First-principles data

rev-vdW-DF2 gives ordered GeS₀.₁₂₅Se₀.₅Te₀.₃₇₅ (Pm) an average volume per atom of 25 A^3/atom.
DFT-PBEsol gives CsCl-type RuSi (Pm-3m) (-1.5% biaxial strain in the (110) plane) an average volume per atom of 12 A^3/atom.
DFT-PBEsol predicts that Nb₂TaTi₃C₆ (P6̄m2) has an average volume per atom of 11 A^3/atom.
PET-MAD-S 1.6 (machine-learned potential) gives Y4GaN5 (R-3m) an average volume per atom of 14 A^3/atom.
EAM (force field) predicts that Al₄CuPt (Cmmm) (at a pressure of 12 GPa) has an average volume per atom of 15 A^3/atom.
In experiments on RbF (Fm-3m), the volume is 22.43 Å³/atom (diffraction). SevenNet-0 (machine-learned potential) gives RbF (P63/mmc) an average volume per atom of 28 A^3/atom.
Measurements on Ca4Sb2O (I4/mmm) find a volume of 25.53 Å³/atom (diffraction). DFT-PBE predicts that anti-Ruddlesden-Popper Ca₄Sb₂O has an average volume per atom of 26 A^3/atom.
Experiment gives unstrained Se (P21/c) a volume of 30.28 Å³/atom (diffraction). DFT-PBEsol gives Se (selenium) (Pmma) (+1.5% equibiaxial strain in (010)) an average volume per atom of 23 A^3/atom.
DFT (LDA) predicts that ordered KTa₀.₅Nb₀.₅O₃ (R3m) (-0.75% equibiaxial strain in (0001)) has an average volume per atom of 12 A^3/atom.
Experimentally, RbCl (Fm-3m) at ambient pressure has a volume of 35.63 Å³/atom (diffraction). MS2 gives rock-salt RbCl (Fm-3m) (at 1 GPa) an average volume per atom of 34 A^3/atom.
DFT-PBE gives VTa₃Se₁₀ (Cm) an average volume per atom of 30 A^3/atom.
DFT-PBEsol gives GeSi₂ (P3̄m1) (-3.6% equibiaxial strain in (0001)) an average volume per atom of 20 A^3/atom.